Calculations on the (010) surface of marcasite-type RuSb2 (space group Pnnm) (13.3 Å film) with HSEsol (remark: doubtful: the step to a band edge, which was taken from another method's bands, may not hold here) yield a calculated band gap of 0.3 eV. Measurements on bulk RuSb2 (Pnnm) find a band gap of 0.3 eV (powder, 300 K, thermal activation of conductivity).
Calculations on a (11-20)-oriented BaHgO2 surface (space group R-3m, #166) (4.2 Å thick film) with PBE yield a mean NN distance of 2.119 Å, a film thickness (nucleus to nucleus) of 1.947 Å and a minimum nearest-neighbour distance of 1.981 Å.
With PBEsol, we obtain for Zn2Ni2TiSiO8 (space group Imm2, #44) a mean Zn–neighbor distance (6 nearest neighbors) of 2.086 Å.
Calculations on a sheet of GeH (space group P-3m1) (3 layers) with rev-vdW-DF2 yield an E_vac − E_CBM of 4.2 eV.
Calculations on a S_Se^0 center in Cd2SSe (space group P-4m2, #115) (biaxially strained by +1.5% in the (001) plane, supercell of 32 atoms, pure-element chemical potentials) with LDA (remark: doubtful: it includes the strain energy of another functional's geometry) yield an E_f of -0.2 eV.
With PBE, we obtain for a Cd_Ga center (next to 2 As and 2 Sb) in GaAlAsSb (space group Cm, #8) (1-in-8 replacement) a lattice parameter a of 15.80 Å, a b-axis lattice constant of 4.172 Å, a lattice constant c of 7.380 Å, an average nearest-neighbor distance at the 4-coordinate dopant site of 2.717 Å and a volume change per atom of 0.840 %.
Calculations on an ultrathin sheet of WMoTe4 (space group C2/m, #12) (2 ML) with rev-vdW-DF2 yield a calculated band gap of 1.0 eV.
With PBEsol, we obtain for a neutral O vacancy (site 3 of 4) in Sr3VMnO8 (space group R3m) (26-atom cell) (remark: doubtful) a maximum spin magnetic moment on a single atom of 2.819 Bohr magnetons.
Calculations on a V_Sb^0 center (next to 1 Al, 1 Ga and 2 In) in In4GaAlSb6 (space group Pm, #6) (periodic cell with 24 atoms) with r²SCAN yield a calculated HOMO-LUMO gap of 0.000 eV.
With PBEsol, we obtain for η2-AlCu (space group C2/m, #12) a minimum nearest-neighbour distance of 2.378 Å.
Calculations on BiSbTe3 (space group C2/m, #12) with HSE06 yield a calculated band gap of 0.3 eV.
With RPBE, we obtain for Cu12Sn2SiGe (space group Fmm2) (remark: doubtful: it includes the strain energy of another functional's geometry) a formation energy referenced to the Pmm2 phases of Cu6SnGe and Cu6SnSi of 0.399 meV/atom.
Calculations on a (10-10)-oriented wurtzite gallium(III) nitride surface (5.5 Å thick film) with PET-OMAD-S+D3(BJ) (machine-learned potential) yield a surface energy per unit area of 2.0 J m⁻².
Calculations on a Cu_i^0 center in CdO (cadmium(II) oxide) (space group Imm2, #44) (-1% biaxial strain in the (110) plane, 32-atom supercell) with PBEsol yield a maximum host-atom displacement of 0.913 Å.
Calculations on a Ti_Hf center in Cu3Au-type HfIr3 (1-in-8 replacement) with LDA (remark: doubtful: it includes the strain energy of another functional's geometry) yield a substitution energy of 0.5 eV.
With r²SCAN, we obtain for Pb8Se3STe4 (space group I4/mmm, #139) a theoretical density of 7.901 g/cm3, a mean NN distance of 3.153 Å, a lattice parameter a of 8.979 Å, a lattice constant c of 12.70 Å, a mean Se–neighbor distance (6 nearest neighbors) of 3.190 Å and a mean S–neighbor distance (6 nearest neighbors) of 3.130 Å.
Calculations on KNaTiO3 (space group C2/c, #15) with AM05 yield a V/N of 15 Å3/atom.
With r²SCAN, we obtain for an In_As^0 center (site 3 of 3) in In5P2As3 (space group Cm, #8) (periodic cell with 30 atoms) (remark: doubtful: the moment doesn't fit the electron count, so bands are partly filled on this k-mesh) a total magnetization of the cell of 0.695 Bohr magnetons and a maximum spin magnetic moment on a single atom of 0.114 Bohr magnetons.
With optB88-vdW, we obtain for the (110) surface of zinc-blende SiGe (space group F-43m) (9.8 Å film, hydrogen-capped) an E_vac − E_CBM of 3.4 eV.
Calculations on ilmenite-type magnesium metagermanate (space group R-3, #148) with LDA yield an electron band mass of 0.35 m₀.
Calculations on a (11-20)-oriented GaAlPSb surface (space group R3m, #160) (8.3 Å thick film) with PBE yield a calculated smallest direct gap of 1.091 eV.
Calculations on a Te_In^0 center in chalcopyrite silver indium telluride (periodic cell with 32 atoms) with r²SCAN (remark: doubtful) yield a total magnetization of the cell of 0.250 Bohr magnetons and a maximum spin magnetic moment on a single atom of 0.082 Bohr magnetons.
Calculations on an Al_Co center in fluorite-type cobalt disilicide (space group Fm-3m, #225) (1-in-8 replacement) with PBEsol yield a DOS within ~0.4 eV of EF of 0.261 states/eV per atom.
With PBE, we obtain for Pd4SiGe3 (space group I4mm, #107) a DOS within ~0.4 eV of EF of 0.274 states/eV per atom.
With PBEsol, we obtain for CuAl7 (space group P2/m) a DOS within ~0.4 eV of EF of 0.387 states/eV per atom.
With SevenNet-0 (machine-learned potential), we obtain for the (110) surface of chalcopyrite ZnSiP2 (space group I-42d) (9.6 Å film) a surface energy per unit area of 0.6 J m⁻².
With PET-MAD-S 1.6 (machine-learned potential), we obtain for In2GaAsSb2 (space group Imm2, #44) a min. optical phonon freq. at Γ (imag. as negative) of 44.01 cm^-1.
Calculations on the (110) surface of LiZnN (space group F-43m) (5.2 Å film) with RPBE+D3 (remark: doubtful: it includes the strain energy of another functional's geometry) yield a surface energy per unit area of 1.5 J m⁻².
With PBEsol, we obtain for an Al_Ga^0 center (site 2 of 2) in Ga3AlP4 (space group Pmm2, #25) (periodic cell with 32 atoms) an average nearest-neighbor outward relaxation at the defect site of 0.006 Å and a maximum host-atom displacement of 0.007 Å.
With PBEsol, we obtain for a Nb_Ta center (next to 2 As and 4 P) in Ta2AsP (space group Imm2, #44) (doped with 5.56% niobium) a DOS within ~0.4 eV of EF of 0.192 states/eV per atom.
Calculations on an ultrathin sheet of In2TeSe (space group P63mc, #186) (1L) with rev-vdW-DF2 (remark: doubtful) yield an E_vac − E_CBM of 4.5 eV.
Calculations on Ga3Al5Sb2As6 (space group Cm, #8) with PBEsol (remark: doubtful: it includes the strain energy of another functional's geometry) yield an enthalpy of formation of -0.3 eV per atom.